First-principles data

Calculations on CoPt2Al4 in R-3m with DFT-r2SCAN yield an atomic volume of 14.6 Å3/atom. Calculations on Bi1 Mg2 O4 in C2/m with DFT-r2SCAN yield an atomic volume of 12.8 Å3/atom. Calculations on Al1 Co1 Fe2 in Immm with DFT-r2SCAN yield an atomic volume of 11.8 Å3/atom. Calculations on chalcopyrite LiInTe2 in I-42d with DFT-HSE06 yield an atomic volume of 33.1 Å3/atom. Calculations on KSr6 in R-3 with DFT-r2SCAN yield an atomic volume of 58.2 Å3/atom. Experiment gives CuMnO2 (C2/m) a volume of 11.38 Å³/atom (diffraction). With DFT-r2SCAN, we obtain for crednerite (CuMnO2) an atomic volume of 11.5 Å3/atom. Calculations on CdBiAs in P1 with r2SCAN+rVV10 yield an atomic volume of 26.3 Å3/atom. Experiment gives KAgO (I4/mmm) a volume of 22.40 Å³/atom (diffraction). With DFT-HSE06, we obtain for KAgO in I4/mmm an atomic volume of 22.6 Å3/atom. Calculations on Au5 V1 in C2/m with DFT-r2SCAN yield an atomic volume of 17.2 Å3/atom. With DFT-r2SCAN, we obtain for In3 Pd4 Sr2 in Cmce an atomic volume of 21.9 Å3/atom. Measurements on Ta3Au (Pm-3n) find a volume of 17.78 Å³/atom (diffraction). Calculations on A15 Ta3Au with DFT-r2SCAN yield an atomic volume of 17.7 Å3/atom. With r2SCAN+rVV10, we obtain for CdSn2As2 in I41/amd an atomic volume of 29.6 Å3/atom.